HfSi2N4 in No. 9, uniaxial strain ε = -1.2% along [100] by DFT-PBE (remark: doubtful) => directionally averaged hole effective mass (harmonic mean) 2.405 m_0
As2Se3, freestanding sheet by HSE06@PBE => CBM depth below vacuum 3.48 eV
ScGaAl2N4 in No. 6, [010] axis strained by +2.25%, remaining dimensions unchanged by hybrid DFT (HSE06) => theoretical lowest direct band-gap energy E_dir 4.283 eV
TaSi5Ge6 in No. 115 by DFT-PBEsol => mean atomic volume 22.0 Å³ per atom
CoPt2Fe in No. 123, at the lattice parameters of CoNi2Fe by DFT-PBE => net spin moment 1.19 μB per atom
NaAuC2N2 in R-3 by DFT (r2SCAN) (remark: doubtful) => directionally averaged hole effective mass (harmonic mean) 0.423 m_0
zinc-blende GaN in F-43m, at 1.5 GPa by LAK (remark: without LO-TO splitting) => ω_max(Γ) 556 cm^-1 [experiment: GaN (F-43m) at ambient pressure: highest zone-centre phonon 552 cm⁻¹]
Ruddlesden-Popper Sr2SnO4 in No. 139, +1% equibiaxial strain in (100) by PBE+D3 => directionally averaged hole effective mass (harmonic mean) 1.354 m_0